Volume: theory against experiment

C6H6N2O2S (P21/c). Calculations give 10.01 Å³/atom with r2SCAN+rVV10. Measurements give 10.78 Å³/atom (293 K, diffraction).

Ag2H2P2O7 (Fddd). Calculations give 11.5 Å³/atom with DFT (r2SCAN). Experiment gives 11.62 Å³/atom (diffraction).

CrS (P63/mmc). Calculations give 13.3 Å³/atom with DFT (PBEsol), 15.96 Å³/atom with DFT (r2SCAN), 14.77 Å³/atom with BEEF-vdW, 14.04 Å³/atom with revTPSS and 12.21 Å³/atom with DFT (LDA). Experiment gives 14.81 Å³/atom (diffraction).

crednerite CuMnO2. Calculations give 11.45 Å³/atom with DFT (r2SCAN), 11.63 Å³/atom with PBE0, 11.17 Å³/atom with DFT (PBEsol), 11.82 Å³/atom with DFT (PBE), 12.25 Å³/atom with revPBE, 12.19 Å³/atom with PBE+U, 12.08 Å³/atom with B3LYP and 11.4 Å³/atom with vdW-DF3-opt2. In the lab it is 11.38 Å³/atom (diffraction).

BaDy2Te4 (Pnma). Calculations give 35.78 Å³/atom with DFT (r2SCAN) and 35.11 Å³/atom with r2SCAN+rVV10. In the lab it is 35.06 Å³/atom (diffraction).

C7H4Cl4FGaO (P21/m). Calculations give 15.48 Å³/atom with r2SCAN+rVV10. In the lab it is 16.12 Å³/atom (123 K, diffraction).

YN (Fm-3m). Calculations give 14.89 Å³/atom with SevenNet-0 (machine-learned potential) and 13.91 Å³/atom with DFT (LDA). In the lab it is 14.50 Å³/atom (diffraction) and 14.65 Å³/atom (diffraction).

Ti-umbite (K2TiSi3O9·H2O). Calculations give 12.72 Å³/atom with DFT (r2SCAN). Measurements give 12.79 Å³/atom (293 K, diffraction).

NaH2PO4·2H2O (P212121). Calculations give 9.45 Å³/atom with DFT (r2SCAN), 9.507 Å³/atom with DFT (PBEsol) and 9.937 Å³/atom with SevenNet-0 (machine-learned potential). Measurements give 9.77 Å³/atom (diffraction).

C14H14I6Sn (Cc). Calculations give 19.2 Å³/atom with hybrid DFT (HSE06), 17.87 Å³/atom with SG4, 16.45 Å³/atom with PET-OMAD-S (machine-learned potential), 16.64 Å³/atom with DFT (PBEsol) and 17.43 Å³/atom with DFT (r2SCAN). Experiment gives 16.88 Å³/atom (300 K, diffraction).

Nb2F5 (Im-3m). Calculations give 12.91 Å³/atom with r2SCAN+rVV10 and 13.14 Å³/atom with DFT (r2SCAN). Measurements give 13.08 Å³/atom (diffraction).

Co7(HPO4)4(PO4)2 (P-1). Calculations give 10.3 Å³/atom with r2SCAN+U. In the lab it is 10.27 Å³/atom (diffraction).

Yb2CdS4 thiospinel. Calculations give 25.1 Å³/atom with DFT (PBE), 22.99 Å³/atom with DFT (LDA), 24.57 Å³/atom with hybrid DFT (HSE06), 26.48 Å³/atom with BLYP, 24.55 Å³/atom with PBE0, 24.06 Å³/atom with AM05, 24.55 Å³/atom with DFT (r2SCAN) and 25.96 Å³/atom with BEEF-vdW. Experiment gives 24.24 Å³/atom (diffraction).

Si6O11(C4H10N2)(OH)2 (C2/c). Calculations give 9.84 Å³/atom with r2SCAN+rVV10 and 11.88 Å³/atom with hybrid DFT (HSE06). Experiment gives 10.09 Å³/atom (diffraction).

C5H12CdCl3N (Cc). Calculations give 10.44 Å³/atom with r2SCAN+rVV10. Measurements give 11.19 Å³/atom (233 K, diffraction).

Tl2UTe2O8 (P-1). Calculations give 18.75 Å³/atom with DFT (r2SCAN). Experiment gives 18.12 Å³/atom (diffraction).